Task: estimate the DFT-PBE result for C15 YPt2.
Answer: volume 19 Å³ per atom
In experiments on it, the volume is 18.34 Å³/atom (diffraction).

Task: estimate the r²SCAN+U result for NaTi2O4 [P1].
Answer: volume 13 Å³ per atom
Experimentally, NaTi2O4 (Pnma) has a volume of 10.51 Å³/atom (diffraction).

Task: estimate the TASK result for RaBa3Ta2O9 [P3].
Answer: computed excess of the least direct gap over the band gap in TASK 0.00 eV

Task: estimate the DFT-HSE06 result for NaNb6O15F [Amm2].
Answer: computed band gap 3.1 eV

Q: What does DFT-r2SCAN give for Zr2Fe9Si8 [P6/mmm]?
A: The net magnetic moment is 0.0 μB per atom.

Task: estimate the DFT-r2SCAN result for MnCr2SeS3 [Cm].
Answer: volume 19 Å³ per atom

Q: What does DFT-PBE give for CsU2Se6 [Immm]?
A: The density is 6.76 g/cm³, the cohesive energy is 4.31 eV/atom and the states at Fermi level is 1.22 per eV per atom.

Q: What does DFT (LDA) give for ZrNbGe [I4/mmm] (compare: elements)?
A: The volume in LDA is 17.73 Å³ per atom and the formation energy in LDA is -0.768 eV per atom.

Task: estimate the DFT-r2SCAN result for LiC6 [P6/mmm].
Answer: net magnetic moment 0.0 μB per atom

Task: estimate the DFT-r2SCAN result for BaO [F-43m].
Answer: formation energy -2.7 eV per atom
In experiments on BaO (Fm-3m), the formation enthalpy is -554 kJ/mol (298 K).

Task: estimate the DFT-PBE result for LiAuI4 [P2_1/c].
Answer: density 5.35 g/cm³, energy above competing phases 11 meV/atom and cohesive energy 2.10 eV/atom

Q: What does DFT-HSE06 give for Ba6Mn2PdTe3O18 [P-3m1]?
A: The formation energy is -2.0 eV per atom.

Q: What does DFT-r2SCAN give for Na3Co2O4 [C2/c]?
A: The largest atomic moment is 2.50 μB, the magnetisation is 0.00 T and the lead of parallel spins over the best other order is -102 meV per magnetic atom.

Task: estimate the r²SCAN+U result for CrTiO3 [P-1].
Answer: density 4.78 g/cm³ and energy above competing phases 25 meV/atom

Q: What does r²SCAN+rVV10 give for Rb2Ag2SiTe4 [Ccce]?
A: The volume is 33 Å³ per atom.

Q: What does r²SCAN+U give for KPbCrF6 [F-43m]?
A: The density is 5.49 g/cm³.